Q: What does r2SCAN+rVV10 give for Li at the Ti position (next to 9 Pd and 5 Ti) in Ti3Pd5 [P4/mmm, tetragonal] (1 in 12)?
A: The average DOS within approximately ±0.4 eV of the Fermi level is 0.632 states/eV per atom.

Task: estimate the optPBE-vdW result for Ge at the As position in CuAsSe [Pnma, orthorhombic] (1 in 8).
Answer: average DOS within approximately ±0.4 eV of the Fermi level 0.215 states/eV per atom

Q: What does HISS give for Zn at the Ni position (next to 4 Ni and 8 Pt) in NiPt [C2/m, monoclinic] (1 in 16) (remark: doubtful: the cells may be in different spin or electronic states, so their differences needn't come from the stated change)?
A: The average DOS within approximately ±0.4 eV of the Fermi level is 0.292 states/eV per atom, the spin polarization near EF is -14.82 %, the net spin magnetic moment per cell is 18.54 μB and the maximum atom-resolved spin moment is 1.436 μB.

Task: estimate the optB88-vdW result for HfZrW2C4 [C2/m].
Answer: average DOS within approximately ±0.4 eV of the Fermi level 0.295 states/eV per atom

Q: What does r2SCAN+SOC give for Ta at the Yb position in YbRhIn5 [P4/mmm, tetragonal] (1 in 4) (remark: doubtful)?
A: The average DOS within approximately ±0.4 eV of the Fermi level is 0.980 states/eV per atom.

Task: estimate the HSE06 result for SrRuO3 [I4/mcm].
Answer: average DOS within approximately ±0.4 eV of the Fermi level 0.186 states/eV per atom, spin polarization near EF -98.82 % and maximum atom-resolved spin moment 1.269 μB
As measured, SrRuO3 (Pnma) has an ordered moment of 1.4 μB (for Ru, neutron powder diffraction).

Q: What does OFR2 give for RuPt2Al4 [C2/m, monoclinic]?
A: The average DOS within approximately ±0.4 eV of the Fermi level is 0.287 states/eV per atom.

Task: estimate the PBEsol result for V substituting for W in RbWCl6 [R-3m] (1 in 4) (remark: doubtful: the cells may be in different spin or electronic states, so their differences needn't come from the stated change).
Answer: average DOS within approximately ±0.4 eV of the Fermi level 0.563 states/eV per atom

Q: What does PBEsol give for Ag7Au2Cu6 [R3, rhombohedral]?
A: The average DOS within approximately ±0.4 eV of the Fermi level is 0.304 states/eV per atom and the E_mix (ref. Au3Cu2 and Ag3Cu2, both P-3m1) is -13.39 meV atom⁻¹.

Task: estimate the HSE06 result for neutral interstitial F in RbNaHgF6 [P312, trigonal] (27-atom cell) (remark: doubtful: the average over energy may be far from the value at the Fermi level itself, and can even change the other way).
Answer: average DOS within approximately ±0.4 eV of the Fermi level 0.287 states/eV per atom

Task: estimate the PBEsol result for a neutral Pt vacancy (11-fold site) in CrPt5P [P4/mmm, tetragonal] (28-atom cell).
Answer: average DOS within approximately ±0.4 eV of the Fermi level 0.733 states/eV per atom, spin polarization near EF 67.20 %, net spin magnetic moment per cell 12.8 μB and maximum atom-resolved spin moment 3.032 μB

Q: What does r2SCAN+rVV10+SOC give for Pt5SbSi [P4/mmm, tetragonal]?
A: The average DOS within approximately ±0.4 eV of the Fermi level is 0.413 states/eV per atom.

Q: What does HSE12 give for W at the Cr position in V3Cr2 [I4/mmm, tetragonal] (1 in 10)?
A: The average DOS within approximately ±0.4 eV of the Fermi level is 0.846 states/eV per atom.

Task: estimate the HSEsol result for As at the Se position in Cu2HgSnSeTe3 [Cm, monoclinic] (1 in 4).
Answer: average DOS within approximately ±0.4 eV of the Fermi level 0.201 states/eV per atom

Task: estimate the PBEsol result for a neutral Ag vacancy in Ti5AgAl4 [P4/mmm] (40-atom cell).
Answer: average DOS within approximately ±0.4 eV of the Fermi level 0.943 states/eV per atom

Task: estimate the MVS result for Ba2IrCu [R3m, rhombohedral].
Answer: average DOS within approximately ±0.4 eV of the Fermi level 0.650 states/eV per atom

Task: estimate the r2SCAN+rVV10 result for Mn at the Mo position in V6WMo [Amm2, orthorhombic] (1 in 4).
Answer: average DOS within approximately ±0.4 eV of the Fermi level 1.198 states/eV per atom

Task: estimate the PBEsol result for a neutral Ni vacancy (next to 8 Co and 4 Ni) in Co3PdNi3 [I4mm, tetragonal] (35-atom cell).
Answer: average DOS within approximately ±0.4 eV of the Fermi level 1.250 states/eV per atom, spin polarization near EF -64.37 %, net spin magnetic moment per cell 35.82 μB and maximum atom-resolved spin moment 1.864 μB

Q: What does r²SCAN give for neutral interstitial Fe in Ti3Fe [Cmcm, orthorhombic] (24-atom cell)?
A: The average DOS within approximately ±0.4 eV of the Fermi level is 1.024 states/eV per atom.

Q: What does r2SCAN+SOC give for Mg at the Ag position (site 5 of 5) in Ag4Cu [P4/mmm, tetragonal] (12.5% Mg)?
A: The average DOS within approximately ±0.4 eV of the Fermi level is 0.269 states/eV per atom.

Q: What does r²SCAN give for a neutral vanadium-on-Mo antisite defect (next to 4 Ge, 8 Mo and 2 V) in VMo5Ge2 [P-4m2, tetragonal] (32-atom cell)?
A: The average DOS within approximately ±0.4 eV of the Fermi level is 0.497 states/eV per atom.

Task: estimate the SCAN result for Ni4BC [I422, tetragonal].
Answer: average DOS within approximately ±0.4 eV of the Fermi level 0.554 states/eV per atom

Task: estimate the r2SCAN+SOC result for Sc substituting for Ta (site 2 of 2) in Ta4VMoC4 [P-1] (1 in 12).
Answer: average DOS within approximately ±0.4 eV of the Fermi level 0.483 states/eV per atom

Q: What does LDA give for W at the Zr position in ZrTiSe4 [P2/m, monoclinic] (1 in 4)?
A: The average DOS within approximately ±0.4 eV of the Fermi level is 0.454 states/eV per atom.